Computed values

Crystal	Space group	Functional	Shear modulus [GPa]	Young's modulus of elasticity [GPa]	ν	Volumetric mass density [g/cc]	Modulus of hydrostatic compression [GPa]	Universal anisotropy index A^U	observed
CCaRu2Si	No. 63	r²SCAN	62.7	167	0.33	6.21	164	0.79	-
Ba2K3PaS6	No. 12	r2SCAN+rVV10	19.6	49.3	0.25	3.75	32.5	0.36	-
La8RhGa2	C2/m	r²SCAN	11.9	32.2	0.35	6.77	33.4	2.5	-
O8V3Zn2	No. 186	r2SCAN+U	57.9	155	0.34	4.99	160	1.2	-
AlLa3Se7Ti	No. 173	r2SCAN+rVV10	26.5	68.0	0.28	5.63	51.9	0.32	-
BaMg3Ir	Pm-3m	r²SCAN	20.0	52.8	0.32	4.95	49.0	2.6	-
Ba2HgS3	No. 62	r2SCAN+rVV10	25.6	64.9	0.27	5.67	46.9	0.14	density 5.65 g/cm³ (orthorhombic, X-ray density)
gadolinium aluminum garnet (Gd3Al5O12)	-	r²SCAN	109	273	0.25	5.98	185	0.00	density 5.97 g/cm³ (garnet, theoretical (X-ray) density)
Ba6OSb3	No. 36	r2SCAN+rVV10	7.7	20.9	0.36	4.58	24.7	0.90	-
Nb4Ti4Zn	No. 139	r²SCAN	44.2	120	0.36	6.84	140	0.18	-
LaPd2Al	P63/mmc	r²SCAN	32.2	86.3	0.34	7.55	88.3	0.24	-
HfPPd5	No. 123	r²SCAN	56.5	154	0.36	11.3	185	0.61	-
Y6RhSn2	P-62m	r²SCAN	22.0	59.2	0.35	5.81	63.6	2.5	-
SrSiO3	P212121	r²SCAN	37.6	94.3	0.26	3.82	64.1	0.18	SrSiO3 (Pm-3m): bulk modulus 211 GPa (diamond-anvil cell P-V data); SrSiO3 (monoclinic, C2/c): density 3.65 g/cm³
AuMn2PtSb2	No. 160	r²SCAN	30.9	84.3	0.36	9.82	102	0.63	-
Br4OU	No. 87	r2SCAN+rVV10	11.8	29.9	0.26	5.25	13.1	11	-
AlNiPt2	No. 139	r²SCAN	87.6	232	0.32	14.5	221	0.49	-
AlTi2O5	Cmcm	r2SCAN+U	83.3	219	0.32	3.86	198	0.49	-
GeSnTb	No. 63	r²SCAN	45.4	112	0.24	8.12	68.8	0.71	-
Hf4CuGa3	Pmm2	r²SCAN	65.9	170	0.29	11.3	133	2.6	-
C4La3Ni	No. 12	r²SCAN	27.6	75.2	0.36	6.29	88.7	6.8	-
CuPt6Sn	No. 225	r²SCAN	66.9	183	0.37	18.2	232	0.31	-
Ti5Fe4Sb4	R3m	r²SCAN	63.1	158	0.25	7.18	105	0.06	-
BCa2Pd6Sb	No. 166	r²SCAN	34.9	93.9	0.34	7.56	100	0.72	-
Al2AuIrTi2	No. 187	r²SCAN	57.8	155	0.34	9.57	155	0.64	-
AgAl2V	No. 123	r²SCAN	64.3	164	0.27	5.81	119	0.92	-
Au6Ca5Y	No. 71	r²SCAN	24.6	65.1	0.32	8.71	60.3	0.01	-
lanarkite-type O5Pb2Se	-	r²SCAN	15.6	41.7	0.34	7.17	41.8	3.5	-
AuRhZr2	No. 38	r²SCAN	44.5	122	0.37	10.4	152	2.2	-
CsTe4Yb	No. 125	r2SCAN+rVV10	17.6	43.9	0.25	6.17	28.5	1.0	-
CCaCo2Si	No. 63	r²SCAN	88.3	221	0.25	5.09	149	0.27	-
SbSeI	Pnma	r2SCAN+rVV10	11.0	28.1	0.28	5.66	20.0	1.1	density 5.88 g/cm³ (298 K, X-ray)